Formula; Symmetry; Case; Theory; Result; measured
half-Heusler TiCoSb; F-43m, cubic; under 8 GPa; B3LYP; calculated smallest valence-to-conduction band gap at the same k-point 3.111 eV; -
cubic Laves phase ZrMo2; -; -; PBE+rVV10L; V/N 18.2 Å³/atom; volume 18.15 Å³/atom (diffraction)
CsCl-type IrAl; -; -; r²SCAN; electron-phonon resistivity at 300 K 3.3 μΩ·cm; -
beta-LiAl; Fd-3m, cubic; under uniaxial strain of +2% in the [110] direction, other dimensions fixed; PET-OMat-S (machine-learned potential); "strain energy per atom 2.040 meV atom⁻¹; uniaxial normal stress (compression negative) 1.996 GPa"; -
cubic Li3Sb; -; shear strain of +3.6% between the [001] and [110] directions; LDA (VWN); harmonic mean of the directional hole effective masses 0.284 m₀; -
tetragonal CdZnSe2; P-4m2, tetragonal; uniaxially strained by -2% along [001]; PBEsol; "Hill-averaged shear modulus GH 20.39 GPa; VRH Young's modulus 54.90 GPa; elastic constant C11 91.91 GPa; elastic constant C12 34.60 GPa; elastic constant C13 52.07 GPa"; -
tetragonal RhO2; P4_2/mnm, tetragonal; (110) plane strained biaxially by -1.5%; PET-MAD-S 1.6 (machine-learned potential); V/N 10.2 Å³/atom; -
GaAlN2; P4/mmm; -2% uniaxial strain along [001]; LDA; V/N 8.7 Å³/atom; -
hcp Y; P6_3/mmc, hexagonal; -; r²SCAN; "density of states N(E) averaged over approximately EF ± 0.2 eV 1.874 states/eV per atom; ⟨vF⟩ 2.804 10⁵ m/s"; -
D022 NbAl3; I4/mmm, tetragonal; uniaxially strained by -1% along [110]; PBEsol; "density of states N(E) averaged over approximately EF ± 0.2 eV 0.132 states/eV per atom; direction-averaged ωp 1.704 eV; direction-averaged resistivity scaling figure of merit (ρ0λ) 68.50 10⁻¹⁶ Ω m²; strain energy per atom 1.565 meV atom⁻¹; uniaxial normal stress (compression negative) -3.258 GPa"; -
cubic AuAl2; Fm-3m, cubic; in the unit cell of AuIn2; PW91; "density of states N(E) averaged over approximately EF ± 0.2 eV 0.386 states/eV per atom; ⟨vF⟩ 9.723 10⁵ m/s"; -
CdTe; -; -; PBE; harmonic mean of the directional hole effective masses 0.139 m₀; hole mass 0.72 m_e